Simulation summary

In3Ag2Co2Sb3 (P3m1), -1.2% strain applied along the [1-100] axis / HSE06 hybrid DFT / average volume per atom 21.2 Å³/atom
K2PdH3Cl (Amm2) / DFT-LDA / average volume per atom 16.8 Å³/atom
Sc2LiGa2 (P4/mbm) / r2SCAN meta-GGA / average volume per atom 19.2 Å³/atom
CaV2O5 (Pmmn) / SevenNet-l3i5 (machine-learned potential) (remark: not the ground state) / average volume per atom 13.2 Å³/atom
P4SO6 (P21/c), at 2 GPa / r2SCAN+D3(BJ) / average volume per atom 14.3 Å³/atom
SnSi3O8 (Immm), -1.5% strain applied along the [100] axis / rigid-ion Morse (force field) / average volume per atom 9.2 Å³/atom
15R-zinc monosulfide (R3m), +4.5% isotropic strain within the (0001) plane / DFT-LDA / average volume per atom 20.1 Å³/atom [measured: unstrained ZnS (15-layer polytype, R3m): volume 19.85 Å³/atom (diffraction)]
Sn4Ge2Se3Te3 (P2/m), at 1 GPa / PET-OMat-S (machine-learned potential) / average volume per atom 27.7 Å³/atom
copper difluoride (I4/mmm) / CHGNet 0.3.0 (machine-learned potential) (remark: not the ground state) / average volume per atom 10.7 Å³/atom [measured: CuF2 (P21/c): volume 11.57 Å³/atom (diffraction)]
Fe3Ni5 (R-3m), +0.8% biaxial strain in the (0001) plane / PET-OMat-S (machine-learned potential) / average volume per atom 11.2 Å³/atom
In2Al5As4P3 (R3m) / GFN1-xTB (tight binding) / average volume per atom 22.8 Å³/atom
BaPdPt2O6 (Cmmm) / DFT (PBEsol) / average volume per atom 12.8 Å³/atom